Computed values

Calculations on an ultrathin sheet of 1T-CaI2 (4-layer stack) with DFT-LDA yield an electron affinity of 3.25 eV. Calculations on the (11-20) surface of CsLiTlBi (R3m) (4.9 Å film) with optB88-vdW yield an electron affinity of 2.61 eV. Calculations on InGa3P3Sb(11-20) (No. 156) (10.1 Å thick film) with mBEEF yield an electron affinity of 3.91 eV. With BLYP, we obtain for a (110) film of ZrTiO4 (about 7 Å thick ({100} on the underlying tetragonal axes)) an electron affinity of 4.76 eV. Calculations on a sheet of Ge2Sb4STe7 (Pm) (1 layer) with HSE12s+SOC (remark: doubtful) yield an electron affinity of 5.30 eV. With r2SCAN meta-GGA, we obtain for a neutral P vacancy in a sheet of CaPS3 (40-atom cell) (remark: doubtful) an electron affinity of 3.86 eV. Calculations on Y3Sc2InN6(010) (No. 65) (7.1 Å thick film) with HSEsol yield an electron affinity of 1.79 eV. With r2SCAN+D3(BJ), we obtain for an ultrathin sheet of Nb3TeI7 (No. 156) (1L) (remark: doubtful) an electron affinity of 4.13 eV. Calculations on BaSrMgAs2(100) (No. 36) (9.0 Å thick film) with r2SCAN meta-GGA yield an electron affinity of 2.59 eV. With HSE06 hybrid DFT, we obtain for ordered Ga0.2Al0.8As(100) (No. 119) (4.0 Å thick film) an electron affinity of 3.49 eV. Calculations on ordered In0.75Ga0.25P(100) (No. 121) (14.4 Å thick film) with HSE06 hybrid DFT yield an electron affinity of 3.86 eV. With HISS, we obtain for the (001) surface of TlAt (Fm-3m) (10.5 Å film) an electron affinity of 3.05 eV. Calculations on the (001) surface of ScGa2AlO6 (C2/c) (5.2 Å film) with HISS yield an electron affinity of 3.45 eV. With vdW-DF2, we obtain for CdO(0001) (No. 176) (3.7 Å thick film) an electron affinity of 4.98 eV. With HISS, we obtain for Ca2MgS3(010) (No. 71) (13.8 Å thick film) an electron affinity of 1.59 eV. With DFT (PBEsol), we obtain for the (11-20) surface of KLuO2 (R-3m) (10.1 Å film) an electron affinity of 1.36 eV. With HSE06 hybrid DFT, we obtain for the (001) surface of Ba2In2O5 (C2/m) (11.9 Å film) an electron affinity of 3.06 eV. With HSE06 hybrid DFT, we obtain for ordered In0.4Ga0.6P(100) (No. 119) (7.9 Å thick film) an electron affinity of 3.82 eV. With HSE06 hybrid DFT, we obtain for the (110) surface of chalcopyrite GaAlAs2 (I-42d) (6.0 Å film) an electron affinity of 4.74 eV. With r2SCAN meta-GGA, we obtain for a neutral Sn monovacancy (V(Sn)) (site 1 of 2) in a sheet of MgSn3O4 (supercell size: 32 atoms) (remark: doubtful) an electron affinity of 4.42 eV. With HISS, we obtain for CsSnS3(110) (No. 2) (10.8 Å thick film) an electron affinity of 2.75 eV. With r2SCAN meta-GGA, we obtain for the (001) surface of RbSbO2 (C2/c) (7.0 Å film) an electron affinity of 1.98 eV. With rev-vdW-DF2, we obtain for an ultrathin sheet of ZrSe2 (No. 186) (2-layer stack) (remark: doubtful) an electron affinity of 5.43 eV. Experimentally, ZrSe2 (P-3m1) has an electron affinity of 5.02 eV ((001) face, photoemission threshold minus known band gap). With DFT-LDA, we obtain for a (010) surface slab of SiS2 (approximately 12 Å thick, with Se on the outermost S sites) an electron affinity of 3.81 eV. With PBEsol+D3(BJ), we obtain for CsRbHOCl(010) (No. 8) (12.9 Å thick film) an electron affinity of 1.42 eV. Calculations on Ra2PdO3(001) (No. 71) (13.5 Å thick film) with r2SCAN meta-GGA yield an electron affinity of 1.82 eV. Calculations on a neutral S monovacancy (V(S)) (site 6 of 9) in a sheet of W2Mo3S9Se (supercell size: 30 atoms) with r2SCAN meta-GGA (remark: doubtful) yield an electron affinity of 4.71 eV. Calculations on CsMnVCl6(11-20) (No. 149) (9.5 Å thick film) with r2SCAN meta-GGA yield an electron affinity of 5.64 eV. Calculations on an ultrathin sheet of orthorhombic CuGeO3 (1L) with LDA+U (remark: not the ground state) yield an electron affinity of 6.19 eV. With PBEsol+D3(BJ), we obtain for B2PAs(110) (No. 122) (6.6 Å thick film) an electron affinity of 4.85 eV. Calculations on a neutral Ga-on-Al antisite defect (Ga(Al)) in a sheet of GaAlS3 (supercell size: 20 atoms) with HSE06 hybrid DFT yield an electron affinity of 4.02 eV. Calculations on a P substitutional on Te (P(Te)) in a sheet of MoSeTe (1/12 substitution) with HSE06 hybrid DFT (remark: doubtful) yield an electron affinity of 4.69 eV.